DFT results

RuTiPb₂O₆ (space group I4/m); r2SCAN meta-GGA; D(E) averaged from about 0.2 eV below to about 0.2 eV above E_F: 0.242 states/eV per atom; degree of spin polarisation around E_F: -100 %; largest local magnetic moment (spin contribution): 1.110 μ_B
TiGeSi (space group F222), -1% axial strain in the [001] direction; DFT (PBE); D(E) averaged from about 0.2 eV below to about 0.2 eV above E_F: 0.362 states/eV per atom; strain energy: 1.672 meV per atom; uniaxial stress (tension positive): -3.442 GPa
cubic PbZrO3 (space group Pm-3m), at 4 GPa; HSE06@PBE; calculated band gap E_g: 3.50 eV
TaCu₃As₂I₂ (space group Cmm2), biaxial ε_∥ = +0.75%, (010) plane; DFT (PBEsol); m_e*: 1.27 m_e
8H-silicon carbide, -3% axial strain in the [0001] direction; PET-OMAD-S (machine-learned potential); average volume per atom: 10.1 Å3/atom [measured: unstrained SiC (8-layer polytype, P63mc): volume 10.34 Å³/atom (diffraction)]
VSeTe (space group P-3m1); PBE+D3(BJ); enthalpy of formation: -0.48 eV/atom
ordered Hf₀.₅Zr₀.₂₅Ti₀.₂₅O₂ (space group I-4); DFT (PBE); hole effective mass (harmonic mean over directions): 1.625 m_e
HfPtSi (space group F-43m), +1% biaxial strain in the (110) plane; MS2; calculated direct band gap: 2.016 eV
Ti3Nb2N5 (space group R-3m), on the lattice of Hf3Nb2N5; r2SCAN meta-GGA; D(E) averaged from about 0.2 eV below to about 0.2 eV above E_F: 0.465 states/eV per atom
spinel CoNi2O4 (space group Fd-3m); PBE+U; lattice parameter a: 8.267 Å
Ta₂ZrNiO₈ (space group P2); PBE+U; magnetization M: 0.17 Bohr magnetons per atom
rhombohedral bismuth(III) selenide; PBE+D3(BJ); compression modulus: 39 GPa [measured: bulk modulus 32.9 GPa (powder, equation-of-state fit)]
ordered CuCd₀.₅Zn₀.₅O₂ (space group P4/mmm); DFT (PBEsol); min. optical phonon freq. at Γ (imag. as negative): 86.07 1/cm
VNbTaN₃ (space group P-6), biaxial ε_∥ = +1%, (11-20) plane; DFT (PBEsol); lattice parameter a: 5.114 Å; unit cell dimension c: 2.841 Å; volumetric mass density: 9.547 g cm⁻³; average nearest-neighbor distance ⟨d_NN⟩: 2.045 Å; minimum distance from V to its nearest neighbors: 2.074 Å; longest V–neighbour distance in the first coordination sphere: 2.086 Å
ordered GaTe₀.₅Se₀.₂₅S₀.₂₅, 2D slab; DFT (PBEsol); lattice parameter a: 3.864 Å; cell length b: 6.641 Å; average nearest-neighbor distance ⟨d_NN⟩: 2.457 Å; separation of the outermost nuclei along the surface normal: 5.168 Å; minimum distance from Te to its nearest neighbors: 2.626 Å; longest Te–neighbour distance in the first coordination sphere: 2.664 Å
Ru₂MoTi (space group P4/mmm); DFT (PBEsol) (remark: without LO-TO splitting); highest-frequency Γ mode without LO–TO splitting: 284 1/cm
MgScGaSnN4 (space group Pm); DFT (PBEsol); min. optical phonon freq. at Γ (imag. as negative): 100.2 1/cm
RuNiSi4 (space group R-3m), at 3 GPa; RPBE; D(E) averaged from about 0.2 eV below to about 0.2 eV above E_F: 0.343 states/eV per atom
Sn2InTaO6 (space group P4/mmm); HSE06@PBE; calculated direct band gap: 2.818 eV
AlBNSb (space group Pmm2), P = 3 GPa; r²SCAN+D4; calculated band gap E_g: 0.00 eV
ZrTiS4 (space group Cmmm); MACE-MPA-0 (machine-learned potential); average volume per atom: 21.4 Å3/atom
Al₂NiNb (space group I-4m2), biaxial ε_∥ = +1.5%, (001) plane; DFT (PBE) (remark: without LO-TO splitting); highest-frequency Γ mode without LO–TO splitting: 355 1/cm
CrGeO3 (space group R-3); DFT (PBEsol) (remark: doubtful: it relaxed to a cell whose proportions differ from the given one's by over 8%); average volume per atom: 12.6 Å3/atom
Rb₄PCl (space group P-6m2); DFT (PBEsol) (remark: doubtful: the gap is so narrow that the bands may be crossed or inverted); calculated band gap E_g: 0.09 eV